TaWN(100) surface (P4/nmm) (4.6 Å thin film) was studied in rev-vdW-DF2, where its density of states within about 0.2 eV of the Fermi level equals 0.657 states/eV per atom.

Within HSE06, Rh2PtIn (P4/mmm) is found to have a density of states within about 0.4 eV of the Fermi level of 0.547 states/eV per atom.

La2Pd6Al(10-11) surface (R-3m) (9.6 Å thin film) was studied in r²SCAN, where its density of states within about 0.2 eV of the Fermi level equals 0.355 states/eV per atom.

The (10-11) surface of Pd3Te4 (R-3m) (10.5 Å film) was studied in r²SCAN, where its mean distance to the nearest neighbour equals 2.615 Å, its distance between the film's outermost nuclei equals 9.952 Å and its shortest distance between two atoms equals 2.578 Å.

Within r2SCAN+rVV10, As substituting for O (site 1 of 2) in Sn3O4 (P21/c) (1 in 16) (remark: doubtful: the moment doesn't fit the electron count, so bands are partly filled on this k-mesh) is found to have a calculated widest gap near the Fermi level of 0.913 eV and a calculated gap between filled and empty levels of 0.000 eV. Experiment gives Sn3O4 (P21/c) a band gap of 2.46 eV (powder, nanostructure, UV-vis diffuse reflectance).

CrWN2(11-20) surface (R3m) (8.5 Å thin film) was studied in r2SCAN+rVV10 (remark: not the ground state), where its net magnetic moment equals 0.8 μB per atom.

Within mBJ, Zr3GeO8 (I-42m) is found to have a calculated widest gap near the Fermi level of 5.064 eV and a calculated gap between filled and empty levels of 5.064 eV.

V8Mo(101) surface (I4/mmm) (11.3 Å thin film) was studied in HSE06, where its calculated band gap equals 0.0 eV.

A two-dimensional (2D) nanosheet of WMoSSe3 (Pm) (1-layer slab) was studied in rev-vdW-DF2, where its formation energy equals -0.6 eV per atom.

Within PET-OMat-S (machine-learned potential), In2GaP3 (Cm) is found to have a shear modulus (Hill average) of 35.45 GPa, a Young's modulus (Hill average) of 89.41 GPa, a Poisson's ratio (Hill average) of 0.261 and a Vickers hardness (empirical estimate) of 5.352 GPa.

MgCd3S3Se (P3m1) was studied in HSE06, where its formation energy equals -1.0 eV per atom.

Within r2SCAN+rVV10, CoCu5Al(11-20) surface (R3m) (3.8 Å thin film) is found to have a spin polarisation near the Fermi level of -19.36 % and a largest spin moment on one atom of 2.115 μB.

A two-dimensional (2D) nanosheet of Sn2Se3 (tin sesquiselenide) (P-3m1) (N = 2 layers) was studied in rVV10, where its density of states within about 0.2 eV of the Fermi level equals 0.491 states/eV per atom.

Within vdW-DF2, the point defect As_S in GaSF (Pnnm) (on 1 of 8 sublattice sites) (remark: doubtful: the cell isn't fully relaxed) is found to have a net spin moment of the cell of 1 μB and a largest spin moment on one atom of 0.596 μB.

Within PBEsol, BiAsS3 (Pnma) is found to have a lattice constant a of 9.214 Å, a lattice constant b of 3.773 Å, a lattice constant c of 12.99 Å, a density of 5.591 g/cm³, a mean distance to the nearest neighbour of 2.506 Å and a shortest distance between two atoms of 2.384 Å.

Au3Cu (R-3m) was studied in r²SCAN, where its density of states within about 0.2 eV of the Fermi level equals 0.275 states/eV per atom and its mean Fermi velocity equals 12.53 10⁵ m/s.

Within r²SCAN, Ca3Pd2Ga3Ge(10-10) surface (P-62m) (6.3 Å thin film) is found to have a surface energy of 1.0 J/m².

Within MS-PBEl, BaPd2Al(100) surface (Pmmn) (8.6 Å thin film) (remark: doubtful: it includes the strain energy of another functional's geometry) is found to have a surface energy of 0.9 J/m².

In3Ga3Al2P2As6 (C2) was studied in PET-OMat-S (machine-learned potential), where its longitudinal speed of sound in a polycrystal equals 4.745 km/s, its transverse speed of sound in a polycrystal equals 2.708 km/s and its elastic Debye temperature equals 306.6 K.

Within PET-MAD-S 1.6 (machine-learned potential), TiRu6Al5 (Cmmm) (remark: without LO-TO splitting) is found to have a highest zone-center phonon frequency of 361 cm⁻¹.

The (110) surface of Hf4CuZn (P4/mmm) (6.7 Å film) was studied in r²SCAN, where its mean distance to the nearest neighbour equals 2.759 Å, its distance between the film's outermost nuclei equals 4.671 Å and its shortest distance between two atoms equals 2.692 Å.

CaPbTi2O6 (P4mm) was studied in r2SCAN+rVV10, where its calculated widest gap near the Fermi level equals 2.359 eV and its calculated gap between filled and empty levels equals 2.359 eV.

The (001) surface of Ca2BN2F (Pnma) (9.9 Å film) was studied in PBEsol, where its electron affinity equals 1.9 eV.

The point defect Ta_W in WAlO4 (Cmmm) (on 1 of 4 sublattice sites) was studied in WC (remark: doubtful: the cell's symmetry or starting geometry may have kept it from a lower structure), where its density of states within about 0.4 eV of the Fermi level equals 0.220 states/eV per atom.

The point defect V_Ge (q = 0) in GeSi7 (P-4m2) (germanium-rich, 64 atoms/cell) was studied in LDA (remark: doubtful: it includes the strain energy of another functional's geometry), where its formation energy equals 3.9 eV.

The point defect Ag_Mg in CaMgIn (I4/mmm) (on 1 of 10 sublattice sites) was studied in r²SCAN, where its density of states within about 0.4 eV of the Fermi level equals 0.573 states/eV per atom.

A neutral C-on-Si antisite (4-fold site) in Si8C7Ge (F-43m) (64-atom cell, from the pure elements) was studied in r²SCAN, where its formation energy equals 5.3 eV.

A (10-11) film of ZrGe2O6 (about 12 Å thick (on the ordered crystal's own axes), with S for the outermost O) was studied in PBEsol, where its mean distance to the nearest neighbour equals 1.898 Å, its height between the outermost atoms equals 12.71 Å and its distance from a replaced site to the nearest atom of the rest of the film equals 2.222 Å.

Within LDA+SOC, the (001) surface of Cr2ZrS4 (C2/m) (5.4 Å film) is found to have a net magnetic moment of 0.4 μB per atom.

LuMoO4Cl(010) surface (P-1) (11.9 Å thin film) was studied in PBEsol, where its surface energy equals 0.4 J/m².

SnTe (tin(II) telluride) (Fmmm) was studied in vdW-DF, where its volume equals 39 Å³ per atom. Experimentally, SnTe (Fm-3m) has a volume of 31.11 Å³/atom (diffraction).

Within DD-RSH-CAM, the point defect Mo_V in Mg3VO4 (Pm-3m) (on 1 of 4 sublattice sites) (remark: doubtful) is found to have a calculated widest gap near the Fermi level of 1.543 eV.